According to r2SCAN, Ca2C (Pnma) has a volume of 19.1 Å³/atom.

According to r2SCAN, Mn4Co2GaAl (P1) has a volume of 13.2 Å³/atom.

At the r²SCAN+rVV10 level, monoclinic B1 P2 Rb3 (#15) shows a volume of 32.0 Å³/atom. In the lab, it shows a volume of 32.33 Å³/atom (diffraction).

According to r2SCAN, monoclinic Br2 Eu2 H4 Zn1 (#5) has a volume of 20.3 Å³/atom.

According to r²SCANh, orthorhombic SrLu$_2$O$_4$ (strontium lutetium oxide) (#62) has a volume of 13.9 Å³/atom.

According to PBE, orthorhombic Cu2 Mg1 S4 Si1 (#31) has a volume of 19.1 Å³/atom. In the lab, it shows a volume of 18.83 Å³/atom (293 K, diffraction).

According to r²SCAN+D4, triclinic C$_3$H$_3$N$_3$Cl$_4$ (#1) has a volume of 15.1 Å³/atom.

At the r2SCAN level, rhombohedral Ca3 Mn2 Ni7 (#166) shows a volume of 15.1 Å³/atom.

At the PBE level, tetragonal Be1 Ge1 Na2 O4 (#82) shows a volume of 11.6 Å³/atom.

At the r2SCAN level, ZrMoSi (Pnma) shows a volume of 16.9 Å³/atom.

According to r2SCAN, CaSiB3 (I41/amd) has a volume of 12.9 Å³/atom.

According to PBE, orthorhombic As2 Ir1 K2 (#38) has a volume of 28.1 Å³/atom.

At the r²SCAN+rVV10 level, tetragonal B1 Ba2 N3 Sr1 (#99) shows a volume of 19.8 Å³/atom.

According to optB86b-vdW, rhombohedral Al1 O3 Sb1 (#148) has a volume of 14.1 Å³/atom.

At the r²SCAN+U level, monoclinic Cr1 O5 Si1 Y1 (#15) shows a volume of 11.2 Å³/atom.

According to HSE06, monoclinic Ag2 Mn1 O2 (#12) has a volume of 13.4 Å³/atom.